PBE+D4 run on AuAl₅S₈ in F-43m finished: bulk modulus B = 96 GPa
DFT (LDA) run on cubic SnTiO₃ in Pm-3m finished: bulk modulus B = 205 GPa [expt.: SnTiO3 (R-3): bulk modulus 23 GPa (synchrotron powder diffraction in a diamond anvil cell to 19 GPa)]
PET-MAD-S 1.6 (machine-learned potential) run on Ca3PI3 in Pm-3m finished: bulk modulus B = 33 GPa
vdW-DF-C09 run on Li₂SbVO₆ in R-3 finished: bulk modulus B = 154 GPa
PET-OMat-S+D3(BJ) (machine-learned potential) run on MgSnN2 in P3m1, on the lattice of MgGeN2 finished: bulk modulus B = 231 GPa
SevenNet-l3i5 (machine-learned potential) run on Sn₂HfRuO₆ in C2/m finished: bulk modulus B = 158 GPa
SevenNet-0 (machine-learned potential) run on CaYbMg₄Bi₄ in C2/m finished: bulk modulus B = 28 GPa
PET-OMat-S+D3(BJ) (machine-learned potential) run on Zn₃SeTe₂ in P3m1 finished: bulk modulus B = 52 GPa
BLYP run on In3P2Sb in Imm2 finished: bulk modulus B = 41 GPa
DFT-PBE run on Sc₅In₂N₇ in C2/m, ordered C2/m structure with 38% unlike-atom pairs finished: bulk modulus B = 186 GPa
MACE-MPA-0 (machine-learned potential) run on Sc₂InN₃ in P-3m1 finished: bulk modulus B = 175 GPa
r2SCAN+SOC run on cubic TaC finished: bulk modulus B = 340 GPa [expt.: bulk modulus 330 GPa]
PET-OMat-S (machine-learned potential) run on NaCuCr₂F₈ in Immm finished: bulk modulus B = 52 GPa
PET-OMAD-S (machine-learned potential) run on PbSiGe₂ in P3m1 finished: bulk modulus B = 54 GPa
r2SCAN+D4 run on K2Te in Fm-3m finished: bulk modulus B = 15 GPa
PET-OMAD-S (machine-learned potential) run on MgZnW2O8 in P2 finished: bulk modulus B = 146 GPa